With rSCAN, we obtain for orthorhombic Co$_{2}$Ir (space group Immm) a magnetic moment of 0.0 μB per atom.
Calculations on Li2MgPb (space group P63/mmc) with PW91 yield a computed bandgap of 0.0 eV.
Calculations on Cu3S4 (space group Fd-3m) (on the lattice of Co3S4) with r²SCAN yield an avg. NN distance r$_{NN}$ of 2.149 Å and a mean first-shell distance at the Cu site of 2.218 Å.
Calculations on a 2D form of ReMoS$_{4}$ with GGA-PBEsol yield a vacuum work function of 4.5 eV.
Calculations on SrInNiO4 (space group Pnma) with r²SCAN yield a largest atomic spin magnetic moment of 1.930 Bohr magnetons.
With r2SCAN+rVV10, we obtain for orthorhombic Al$_{3}$NiRu$_{2}$ (space group Pmmm) an atomic volume of 13 Å³ per atom.
With DFT-LDA, we obtain for In₄TeSeS₂ (space group P3m1) an atomic volume of 28 Å³ per atom.
With GGA-PBE, we obtain for orthorhombic Zr$_{2}$ScKO$_{6}$ (space group Pmm2) (remark: doubtful) a hole effective mass m$_{h}$* harmonically averaged over directions of 2.362 mₑ.
Experiment gives unstrained RuSi0.5Ge0.5 (alloy, P213) a band gap of 0.2 eV (electrical transport). With HSE, we obtain for monoclinic Ru$_{2}$GeSi (space group P2$_{1}$) (uniaxial strain ε = -1.5% along [010]) (remark: doubtful: the step to a band edge, which was taken from another method's bands, may not hold here) a computed minimum direct band gap of 0.613 eV.
Calculations on rhombohedral AlGaP$_{2}$ (space group R3m) with GGA-PBE yield a softest optical mode frequency at q = 0 (negative if unstable) of 82.14 cm^-1.
Calculations on Pd3Ni3GeSi2 (space group P-6) (+1% biaxial strain in the (0001) plane) with GGA-PBE yield a strain along the (0001) plane normal of -1.539 %.
Calculations on monoclinic Hg$_{3}$Cd$_{2}$ZnS$_{3}$Te$_{3}$ (space group Cm) with DFT-LDA yield an atomic volume of 28 Å³ per atom.
With PBE+D3(BJ), we obtain for tetragonal ZnMgTe$_{2}$ (space group P$\bar{4}$m2) ((110) in-plane biaxial strain of +0.8%) an effective mass of electrons of 0.12 mₑ.
Calculations on tetragonal TaNbC$_{2}$ (space group P4/mmm) with GGA-PBEsol yield an E$_{form}$ of -0.7 eV atom⁻¹.
Calculations on Ga2HfZrP4F2 (space group Imm2) (at 4 GPa) with r²SCAN yield an atomic volume of 18 Å³ per atom.
With GGA-PBE, we obtain for Pt4GeSi3 (space group Cmc21) a computed bandgap of 0.0 eV.
Calculations on cubic TiGeO$_{4}$ (space group F$\bar{4}$3m) (lattice parameters set to SiGeO$_{4}$ values) with r²SCAN yield an effective mass of electrons of 0.70 mₑ.
Calculations on Nb3CN2 (space group P-3m1) (+2.4% biaxial strain in the (0001) plane) with GGA-PBE yield a D(E) averaged from about 0.2 eV below to about 0.2 eV above E$_{F}$ of 0.482 states/eV per atom.
Calculations on rhombohedral BiAgPI (space group R3m) with DFT-LDA (remark: doubtful) yield a C44 of 12.76 GPa, a Hill-averaged Poisson ratio of 0.388, a speed of sound (longitudinal, polycrystalline) of 3.128 km/s, a transverse wave speed c$_{T}$ in a polycrystalline solid of 1.337 km/s and an elastic Debye temperature θ$_{D}$ of 153.1 K.
Calculations on monoclinic Ga$_{3}$In$_{2}$AlN$_{6}$ (space group Cm) (uniaxial strain ε = +0.5% along [100]) with GFN1-xTB (tight binding) yield an E$_{strain}$ of 0.128 meV atom⁻¹ and a uniaxial stress (+ tensile, − compressive) of 0.573 GPa.
In experiments on TiLaO3 (phase not stated), the band gap is 0.2 eV (Mott insulating phase, approximate). Calculations on trigonal TiLaO$_{3}$ (space group P3m1) with DFT-LDA yield a computed bandgap of 0.0 eV.
With GGA-PBEsol, we obtain for trigonal Cu$_{2}$BrI (space group P3m1) an atomic volume of 24 Å³ per atom.
Experimentally, Na3Sb (P63/mmc) has a volume of 29.48 Å³/atom (diffraction). Calculations on hexagonal Na$_{3}$Sb with PBE+D3(BJ) yield an atomic volume of 28 Å³ per atom.
When CdO (Fm-3m) is measured, the density is 8.15 g/cm³ (293 K, crystalline). Calculations on wurtzite CdO (space group P6$_{3}$mc) with GGA-PBEsol yield a lattice parameter a of 3.638 Å, a c of 5.685 Å, a mass density of 6.544 g/cm³, an avg. NN distance r$_{NN}$ of 2.192 Å, a minimum distance from Cd to its nearest neighbors of 2.192 Å and a longest Cd–neighbour distance in the first coordination sphere of 2.215 Å.
With GGA-PBE, we obtain for a sheet of GeS (-0.5% biaxial strain in its plane) an avg. NN distance r$_{NN}$ of 2.425 Å, a thickness t measured between outermost atomic centres of 2.567 Å, a minimum distance from S to its nearest neighbors of 2.425 Å and a longest S–neighbour distance in the first coordination sphere of 2.464 Å.
With GGA-PBEsol, we obtain for monoclinic Mo$_{3}$W$_{2}$Nb (space group C2/m) ((010) in-plane biaxial strain of -0.8%) an atomic volume of 16 Å³ per atom.
With LDA (VWN), we obtain for trigonal YLaO$_{3}$ (space group P3m1) ((0001) in-plane biaxial strain of -3.6%) a computed bandgap of 4.1 eV.
With SevenNet-l3i5 (machine-learned potential), we obtain for orthorhombic SnTiBa$_{2}$O$_{6}$ (space group Pmm2) an atomic volume of 14 Å³ per atom.
Calculations on orthorhombic NbTiSi$_{4}$ (space group F222) (uniaxial strain ε = +0.8% along [100]) with r²SCAN yield a D(E) averaged from about 0.2 eV below to about 0.2 eV above E$_{F}$ of 0.237 states/eV per atom.
Calculations on Ru₃SmSi₂ (space group P6/mmm, #191) with GGA-PBEsol yield a magnetic moment of 0.8 μB per atom.
With rev-vdW-DF2, we obtain for trigonal GeVCSn (space group P3m1) an atomic volume of 18 Å³ per atom.
With RPBE, we obtain for hexagonal CuRb$_{4}$PBr$_{3}$ (space group P$\bar{6}$m2) (at 2 GPa) a D(E) averaged from about 0.2 eV below to about 0.2 eV above E$_{F}$ of 0.242 states/eV per atom and a largest atomic spin magnetic moment of 0.000 Bohr magnetons.